Simulation summary

tetragonal strontium titanate was studied in GGA-PBEsol, where its theoretical energy gap equals 1.9 eV. Measurements on it find a band gap of 3.22 eV (perovskite, single crystal, 8 K, photoluminescence).

Within PW91, Al1 As1 Ga1 N1 [P3m1] is found to have a theoretical energy gap of 0.0 eV.